DFT results

Crystal  Symmetry  System  Functional  Remark  Result  lab value
HfZrO4  P-4m2  -0.8% biaxial strain in the (001) plane  HSE06@PBE  -  calculated direct gap E_g,dir 6.412 eV  -
Br2ClIIn2Tl2  P4mm  -  LAK  -  calculated direct gap E_g,dir 2.083 eV  -
Pt3SSe5  P3m1  -  rev-vdW-DF2  -  N(E) within ~0.2 eV of E_F 0.205 states/eV per atom  -
Pb3HfTi2O9  P4/mmm  -  DFT (r2SCAN)  -  electron band mass 0.78 m₀  -
Al2O6PbSr  R32  P = 12 GPa  PBE0  -  calculated direct gap E_g,dir 1.801 eV  -
zeta-Mn2N  -  +2.4% [001] uniaxial strain  DFT (PBE)  -  net spin moment 1.39 Bohr magnetons per atom  -
rock-salt SnTe  Fm-3m  +2% biaxial strain in the (110) plane  PBE+SOC  -  cell volume per atom 34.3 Å^3/atom  unstrained SnTe (Fm-3m): volume 31.45 Å³/atom (diffraction)
Ge2SiSn  R3m  -2% (0001) biaxial strain  DFT (PBEsol)  -  N(E) within ~0.2 eV of E_F 0.098 states/eV per atom; strain energy 9.619 meV/atom; mean in-plane stress σ_∥ (positive = tensile) -3.022 GPa  -
Sn2CGe  P-4m2  at 6 GPa  DFT (PBEsol)  -  cell volume per atom 20.3 Å^3/atom  -
Al2CoMn  P4/mmm  -1.2% (110) biaxial strain  optB88-vdW  -  N(E) within ~0.2 eV of E_F 0.627 states/eV per atom; average Fermi velocity 3.298 10⁵ m/s; spin polarisation of the electronic states near the Fermi level -59.74 %; highest spin magnetic moment among all atomic sites 1.487 μB  -
GaGe2SbTe5  P3m1  ordered, space group P3m1, 40% unlike pairs  DFT (LDA)  -  cell volume per atom 27.2 Å^3/atom  -
CoP6Te2  P-62m  -  DFT (LDA)  doubtful  DOS at the Fermi level 0.590 states/eV per atom  -
Co3GaN  Pm-3m  -  DFT (PBEsol)  -  cell parameter a 3.696 angstrom; mass density 8.571 g/cc; mean NN distance 2.001 angstrom  -
Al2BGaN4  I-4  -  DFT (PBE)  -  cell volume per atom 9.6 Å^3/atom  -
O2PbZn  P4/nmm  biaxially strained by +3% in the (001) plane, cell otherwise fixed  PBE+D3(BJ)  -  lowest zone-center optical phonon frequency (negative if imaginary) 30.98 cm-1  -
O3P4S3  C2  -  PBE+D3(BJ)  -  mean distance between the P site and its first-shell neighbors 1.679 angstrom  -
MoS4W  -  two-dimensional crystal, biaxially strained in plane by +1.5%  DFT (PBEsol)  -  mean NN distance 2.403 angstrom; height difference Δz between the highest and lowest atoms 3.093 angstrom; shortest bond length from Mo to its first coordination sphere 2.404 angstrom; longest Mo bond length in the first coordination shell 2.410 angstrom  -
ilmenite-type GeMgO3  R-3  -  DFT (PBE)  -  G_H 92.20 GPa; Young's modulus (Voigt–Reuss–Hill average) 232.9 GPa; stiffness matrix element C11 333.9 GPa; stiffness matrix element C12 127.5 GPa; stiffness matrix element C13 73.14 GPa  -
CdI2-type O2Pt  -  biaxially strained by +3.6% in the (0001) plane, cell otherwise fixed  GW (G₀W₀@PBE)  -  calculated direct gap E_g,dir 2.806 eV  -
Fe2Co4CdSi  R-3m  -  DFT (PBEsol)  -  calculated E_gap 0.00 eV  -
Al3NPAs  P3m1  -  DFT (LDA)  -  stiffness matrix element C44 41.76 GPa; Poisson's ratio (Voigt–Reuss–Hill average) 0.304; H_V (empirical estimate) 6.536 GPa; longitudinal acoustic velocity (polycrystalline average) 6.890 km/s; transverse acoustic velocity v_T in polycrystalline form 3.653 km/s; elastic Debye temperature θ_D 471.4 K  -
VAlO3  R3c  spins ferromagnetic  PBE+U  -  highest spin magnetic moment among all atomic sites 1.916 μB  -
cubic perovskite O3SnSr  -  -  DFT (r2SCAN)  -  cell volume per atom 13.5 Å^3/atom  O3SnSr (Pnma): volume 13.07 Å³/atom (diffraction)
β-Sn  I4_1/amd  -  PET-MAD-S 1.6 (machine-learned potential)  without LO-TO splitting  highest optical phonon frequency at Γ 116 cm-1  highest zone-centre phonon 125.1 cm⁻¹ (beta-Sn, body-centred tetragonal, 300 K, Raman scattering)
HgMgTe3Zn  Imm2  +1% [010] uniaxial strain  PBEsol+U  -  electron band mass 0.07 m₀  -
B7InN8  Imm2  -  DFT (LDA)  -  cell volume per atom 10.0 Å^3/atom  -
N4Ta3Ti  R-3m  P = 2 GPa  DFT (PBEsol)  -  N(E) within ~0.2 eV of E_F 0.442 states/eV per atom  -
InSb  P4/nmm  on the lattice of InBi  PBE+D3(BJ)  -  mean NN distance 3.047 angstrom; mean distance between the antimony site and the 4 closest atoms 3.047 angstrom  -
AlGaIn2O6  Cm  -  DFT (LDA)  -  harmonic mean of the directional hole effective masses 3.354 m₀  -
MoNb2S8Sn  -  two-dimensional crystal, +3.2% uniaxial strain along the shortest lattice vector  DFT (PBE)  -  transverse in-plane strain ε_trans -1.270 %  -
AlNb5Ru7Ti  Amm2  -  DFT (LDA)  doubtful: the average over energy may be far from the value at the Fermi level itself, and can even change the other way  N(E) within ~0.4 eV of E_F 0.751 states/eV per atom  -
CdMg4O5  I-4m2  -1.6% (001) biaxial strain  SCAN  doubtful  harmonic mean of the directional hole effective masses 1.583 m₀  -